In experiments on Pt5Al3 (Pbam), the formation enthalpy is -704 kJ/mol (quoted from the de Boer and Pretorius compilations). Pt5Al3 in Cmmm, no. 65 was studied in DFT (LDA), where its ΔH_f equals -0.93 eV/atom. Within DFT (LDA), Ti3MoCN in Imm2, no. 44 (remark: doubtful: it includes the strain energy of another functional's geometry) is found to have a ΔH_f of -0.97 eV/atom. Within r2SCAN-L, Rh2CuIn3 in Cmmm is found to have a ΔH_f of -0.27 eV/atom. Pb4GeCSn2 in R3m, no. 160 was studied in DFT (PBEsol), where its ΔH_f equals 0.62 eV/atom. orthorhombic Cd2SnO4 was studied in DFT (r2SCAN), where its ΔH_f equals -1.55 eV/atom. Mg3Cd4S5Se2 in R3m, no. 160 was studied in DFT (PBEsol), where its ΔH_f equals -0.92 eV/atom. PbGe2SSe2 in P-3m1, no. 164 was studied in DFT (LDA) (remark: doubtful: it includes the strain energy of another functional's geometry), where its ΔH_f equals -0.33 eV/atom. PdIn2 in Fm-3m, no. 225 was studied in DFT (PBEsol), where its ΔH_f equals -0.41 eV/atom. LaZn3 in P63/mmc, no. 194 was studied in optB88-vdW, where its ΔH_f equals -0.33 eV/atom. Within DFT (PBEsol), Zn2Cd3S2Te3 in Imm2, no. 44 is found to have a ΔH_f of -0.49 eV/atom. Within DFT (LDA), WGa2 in Cmcm, no. 63 (remark: doubtful: it includes the strain energy of another functional's geometry) is found to have a ΔH_f of 0.00 eV/atom. Y2AlInO6 in Cm, no. 8 was studied in MACE-MPA-0 (machine-learned potential), where its ΔH_f equals -3.06 eV/atom.